Calculated properties

## cubic ZrSiO4 [No. 216], (110)-plane biaxial strain: -0.5%
LDA results
lowest ω_opt(Γ) (< 0 if imaginary): -39.29 1/cm

## trigonal ZnMgAsF [No. 156], under 6 GPa
SevenNet-0 (machine-learned potential) results
atomic volume: 18.8 Å³ per atom

## hexagonal MoNbN2 [No. 194]
rSCAN results
atomic volume: 10.5 Å³ per atom

## Cu2Ta2P3Cl3 [Amm2]
LDA results
remark: doubtful: it includes the strain energy of another functional's geometry
ΔHf: -0.52 eV atom⁻¹

## monoclinic HfSiO4 [No. 3]
PBEsol results
ΔHf: -3.08 eV atom⁻¹
expt.: HfSiO4 (I41/amd): formation enthalpy = -2050 kJ/mol, or -3.542 eV/atom (powder, 298 K, drop solution calorimetry)

## rhombohedral MoTaS4 [No. 160]
PET-OMat-S (machine-learned potential) results
remark: doubtful: it includes the strain energy of another functional's geometry
ΔHf: -0.93 eV atom⁻¹

## trigonal CdMgSSe [No. 156]
vdW-DF-cx results
ΔHf: -1.03 eV atom⁻¹

## tetragonal BiIn [No. 129], (001)-plane biaxial strain: +1.5%
r²SCAN+D3(BJ) results
remark: doubtful: the k-mesh, or the interpolation on it, may be too coarse
average Fermi velocity: 6.586 10⁵ m/s